Calculated properties

crystal, symmetry, method, result, lab value
P₂Zn₃, R3̄c, DFT-PBEsol, atomic volume 16.4 Å3/atom, P2Zn3 (P42/nmc): volume 18.59 Å³/atom (diffraction)
AgZn₅, F4̄3m, PET-OMAD-S (machine-learned potential), θD from elastic constants 290.9 K, -